{"compound": "Hf2TiSnS8", "system": "ultrathin sheet, uniaxial strain of +0.5% in the sheet plane, transverse to the shortest primitive vector", "method": "DFT (PBEsol)", "unit-cell edge length a [angstrom]": 3.548, "length of lattice vector b [angstrom]": 12.44, "mean NN distance [angstrom]": 2.480, "thickness between the outermost atoms [angstrom]": 3.100, "shortest S–neighbor distance in the first coordination shell [angstrom]": 2.375, "longest S bond length in the first coordination shell [angstrom]": 2.634}
{"compound": "hexagonal WMo3S8", "space_group": "P-6m2, No. 187", "system": "ε_biax = +2% in the (0001) plane", "method": "PET-OMat-S+D3(BJ) (machine-learned potential)", "elastic strain energy [meV/atom]": 11.22, "mean in-plane normal stress in the tension-positive convention [GPa]": 5.028}
{"compound": "trigonal ScAl2BAs4", "space_group": "P3m1, No. 156", "method": "DFT (PBEsol)", "m_e* [m0]": 0.15}
{"compound": "rhombohedral ZrAlCSi", "space_group": "R3m, No. 160", "method": "DFT (PBEsol)", "density of states N(E) averaged over approximately E_F ± 0.2 eV [states/eV per atom]": 0.413, "mean Fermi velocity ⟨v_F⟩ [10⁵ m/s]": 4.610}
{"compound": "trigonal Si3C2Ge", "space_group": "P3m1, No. 156", "method": "DFT (PBEsol)", "density of states N(E) averaged over approximately E_F ± 0.4 eV [states/eV per atom]": 0.173}
{"compound": "cubic AuMn", "space_group": "Pm-3m, No. 221", "method": "DFT (r2SCAN)", "remark": "not the ground state", "volume per atom [Å³ per atom]": 16.5}
{"compound": "triclinic Li3NiIrO5", "space_group": "P-1, No. 2", "method": "DFT (r2SCAN)", "net spin moment [μ_B/atom]": 0.00}
{"compound": "cubic Y3TlZnP4", "space_group": "P-43m, No. 215", "system": "ε_biax = -0.8% in the (001) plane", "method": "DFT (PBE)", "static dielectric constant κ": 12.2}
{"compound": "monoclinic In3Ag5S4", "space_group": "Cm, No. 8", "method": "DFT (PBEsol)", "volume per atom [Å³ per atom]": 25.0}
{"compound": "YNbSe2Te2", "space_group": "P-6m2", "method": "DFT (r2SCAN)", "density of states N(E) averaged over approximately E_F ± 0.2 eV [states/eV per atom]": 0.890}
{"compound": "MoWSSe3", "space_group": "P3m1", "system": "+1.5% uniaxial strain along [0001]", "method": "rev-vdW-DF2", "average transverse strain [%]": -0.062}
{"compound": "rhombohedral Tm2Co17B3", "space_group": "R-3m, No. 166", "method": "DFT (PBE)", "unit-cell edge length a [angstrom]": 8.551, "lattice parameter c [angstrom]": 12.25}
{"compound": "gamma-Si3N4", "space_group": "Fd-3m", "system": "+1.5% biaxial strain in the (001) plane", "method": "non-SCC DFTB (tight binding)", "elastic strain energy [meV/atom]": -27.48, "mean in-plane normal stress in the tension-positive convention [GPa]": -10.46}
{"compound": "Mn6InSnC2", "space_group": "P4/mmm", "method": "LDA (VWN)", "density of states N(E) averaged over approximately E_F ± 0.2 eV [states/eV per atom]": 0.808, "spin polarisation in the vicinity of the Fermi level [%]": -40.26, "max. atomic spin moment m_s [μ_B]": 1.157}
{"compound": "3C-SiC", "space_group": "F-43m, No. 216", "method": "DFT (PBE)", "volume per atom [Å³ per atom]": 10.6, "experiment": "volume = 10.35 Å³/atom (diffraction)"}
{"compound": "rhombohedral K6IrCrF12", "space_group": "R-3m, No. 166", "system": "P = 8 GPa", "method": "DFT (r2SCAN)", "net spin moment [μ_B/atom]": 0.15}
{"compound": "trigonal W2SeTe3", "space_group": "P-3m1, No. 164", "system": "P = 1 GPa", "method": "HSE06@PBE", "remark": "doubtful: the step to a band edge, which was taken from another method's bands, may not hold here", "theoretical band gap E_g [eV]": 0.86}
{"compound": "layered LiNiO2", "system": "ε_biax = +3.6% in the (0001) plane, all other strains zero", "method": "DFT (PBE)", "density of states N(E) averaged over approximately E_F ± 0.2 eV [states/eV per atom]": 0.559, "mean Fermi velocity ⟨v_F⟩ [10⁵ m/s]": 1.545, "spin polarisation in the vicinity of the Fermi level [%]": 99.99, "max. atomic spin moment m_s [μ_B]": 0.792, "elastic strain energy [meV/atom]": 23.61, "mean in-plane normal stress in the tension-positive convention [GPa]": 11.38}
{"compound": "ZrTiO4", "space_group": "Pmn21", "system": "-1.5% biaxial strain in the (001) plane", "method": "PET-OMat-S (machine-learned potential)", "volume per atom [Å³ per atom]": 11.7}
{"compound": "rhombohedral CdSiO3", "space_group": "R-3, No. 148", "system": "P = 2 GPa", "method": "DFT (PBEsol)", "theoretical minimum direct band gap [eV]": 2.430, "experiment": "CdSiO3 (P21/c) at ambient pressure: band gap = 5.1 eV (powder, 10 K, synchrotron UV-VUV luminescence excitation edge)"}
{"compound": "tetragonal TlBiOSe", "space_group": "P4/mmm, No. 123", "method": "SevenNet-l3i5 (machine-learned potential)", "remark": "without LO-TO splitting", "highest-frequency Γ mode without LO–TO splitting [cm^-1]": 206}
{"compound": "trigonal ScCu2AlO4", "space_group": "P-3m1, No. 164", "method": "DFT (PBE)", "formation energy from the elements [eV per atom]": -2.14}
{"compound": "Rb4MnO3", "space_group": "P-1", "method": "PBE+U", "net spin moment [μ_B/atom]": 0.00}
{"compound": "monoclinic ZrS3", "space_group": "P21/m, No. 11", "method": "GFN1-xTB (tight binding)", "remark": "doubtful: it relaxed to a cell whose proportions differ from the given one's by over 8%", "wavenumber of the lowest-lying optical phonon at the Brillouin zone centre (negative if imaginary) [cm^-1]": 78.55}